DFT results

Ti6InBi (Amm2)
functional: r2SCAN
atomic volume: 18.5 Å^3/atom

Ca2Ga2S5 (Pbca)
functional: r2SCAN
atomic volume: 21.9 Å^3/atom

La2Te (Pnma)
functional: r2SCAN
atomic volume: 36.0 Å^3/atom

Zr2TiN (Immm)
functional: r2SCAN
atomic volume: 16.9 Å^3/atom

EuGd2Te4 (Pnma)
functional: r2SCAN
atomic volume: 34.8 Å^3/atom

Sr2LuRuO6 (P21/c)
functional: r2SCAN
atomic volume: 13.3 Å^3/atom
experimental value: volume = 13.36 Å³/atom (diffraction)

Fe3InSi2 (P6/mmm)
functional: r2SCAN
atomic volume: 14.5 Å^3/atom

ThCo2Ga3 (P6/mmm)
functional: r2SCAN
atomic volume: 16.0 Å^3/atom

PZT 25/75 (I4mm)
functional: r2SCANh
atomic volume: 13.3 Å^3/atom

enargite Cu3AsS4
functional: r2SCAN+rVV10
atomic volume: 17.9 Å^3/atom
experimental value: volume = 18.37 Å³/atom (diffraction)

Ni4(PO4)3 (P21/c)
functional: r2SCAN+U
atomic volume: 10.7 Å^3/atom

Ho6OsO12 (R-3)
functional: r2SCAN
atomic volume: 13.2 Å^3/atom

SrIr2Si2 (I4/mmm)
functional: r2SCAN
atomic volume: 17.9 Å^3/atom

SbSe2 (C2/m)
functional: HSE06
atomic volume: 29.7 Å^3/atom

Ag3BiTe3 (R-3)
functional: r2SCAN
atomic volume: 28.7 Å^3/atom

Hf6PtC4 (C2/m)
functional: r2SCAN
atomic volume: 15.1 Å^3/atom

Dy2TeSe2 (Immm)
functional: HSE06
atomic volume: 32.1 Å^3/atom

Ti2PbC MAX phase
functional: r2SCAN
atomic volume: 15.6 Å^3/atom

Ca3MgSe4 (Pm-3m)
functional: r2SCAN+rVV10
atomic volume: 24.6 Å^3/atom

SrSb3 (C2/m)
functional: r2SCAN
atomic volume: 33.0 Å^3/atom

NaNiCo3O8 (C2/m)
functional: r2SCAN+U
atomic volume: 11.7 Å^3/atom

MgZn2S3 (Cmc21)
functional: r2SCAN+rVV10
atomic volume: 20.4 Å^3/atom

AuInAl (F-43m)
functional: r2SCAN
atomic volume: 20.8 Å^3/atom

La3MgN (Pm-3m)
functional: PBEsol
atomic volume: 26.5 Å^3/atom